Ag₂CdSiO₄ (space group I4̄, no. 82) / r²SCAN / modulus of rigidity (G): 17 GPa / Young's modulus (Y): 49 GPa
Sc₅Rh₂Ga₄ (space group Pbam, no. 55) / r²SCAN / formation energy per atom: -0.8 eV per atom
SiTeS (space group P2₁/c, no. 14), In substituting for Si / r²SCAN+rVV10, against HSE06's band edges / acceptor ionization energy ΔEA from the valence band edge: 0.83 eV / depth ΔE of the deepest defect level from the closer of Ec and Ev: 0.83 eV
Rh₂InAl (space group P4/mmm, no. 123) / r²SCAN / average volume per atom: 15 Å³/atom
InSbSe3 (space group Cmc21) / rev-vdW-DF2 / formation energy per atom: -0.4 eV per atom
Zr₃Te₂S₄(0001) surface (space group P3m1, no. 156) / r²SCAN / E_surf: 0.0 J/m²
CsAgZrTe₃ (space group P2₁/m, no. 11) / r²SCAN+rVV10 / average volume per atom: 34 Å³/atom
PrIr₂Ga₂ (space group P4/nmm, no. 129), neutral vacancy on the Pr sublattice, praseodymium chemical potential at its upper limit / r²SCAN / energy of formation: 4.7 eV
K₃Ag₃As₂ (space group R3̄m, no. 166) / r²SCAN+rVV10 / average volume per atom: 27 Å³/atom; vs expt.: volume 27.64 Å³/atom (diffraction)
Bi₄O₄Se₃ (space group Amm2, no. 38) / G0W0 with spin-orbit coupling / theoretical VBM–CBM gap: 0.9 eV
Pd₄SiSb (space group Pnma, no. 62) / r²SCANh / average volume per atom: 16 Å³/atom
Na₂NiSnO₄ (space group P2/m, no. 10) / r²SCAN+U / modulus of rigidity (G): 73 GPa / Young's modulus (Y): 181 GPa
CuHg2InSe4 (space group Cm) / r²SCAN / ΔE for the lowest-energy site swap of two unlike atoms: -0.15 eV
Ca₃MoO₆ (space group R3̄, no. 148) / derived from HSE06, and from the study of doping limits (r²SCAN, against HSE06's band edges) / energy span from the hole-doping limit to the electron-doping limit: 2.99 eV
CaLa5S8 (space group I-4), neutral S vacancy / r²SCAN / vacancy-induced change in total magnetic moment: 0.00 μB
CaFe₅As₃ (space group P2₁/m, no. 11) / r²SCAN / bulk modulus B: 104 GPa
CrNiRh₂ (space group P4/mmm, no. 123) / r²SCAN / ρ_calc: 10.22 g/cm^3 / decomposition energy ΔEd (compound minus competing phases): 28 meV/atom / energy of cohesion: 4.84 eV per atom / DOS at EF: 0.96 per eV per atom
Na₂TiF₅ (space group P2₁/c, no. 14) / r²SCAN / bulk modulus B: 46 GPa
Sr2Ag2Sn3 (space group Cmcm) / r²SCAN+rVV10 / average volume per atom: 27 Å³/atom
HfIrZn (space group Cmcm, no. 63) / r²SCAN / spin polarization P of the electric current (P < 0 for minority spin): 0.00 % / min. plasma freq. over all directions: 3.53 eV / ħω_p (largest principal component): 6.41 eV / resistivity–mean free path product: 14.4 10⁻¹⁶ Ω m² / minimum ρλ over the transport axes: 10.2 10⁻¹⁶ Ω m² / ρ × λ (worst-case axis): 26.7 10⁻¹⁶ Ω m²
Mn₁₁Pd₂₁(100) surface (space group P4/mmm, no. 123) / r²SCAN / E_surf: 1.6 J/m²
Nb₅Te₂ (space group I4/mmm, no. 139) / r²SCAN+rVV10 / average volume per atom: 21 Å³/atom
RaCaO₂ (space group Pnma, no. 62) / r²SCAN / theoretical VBM–CBM gap: 3.3 eV
Sr₅Al₂F₁₆ (space group Ccce, no. 68) / r²SCAN+rVV10 / ρ_calc: 4.09 g/cm^3 / decomposition energy ΔEd (compound minus competing phases): 1 meV/atom / energy of cohesion: 5.54 eV per atom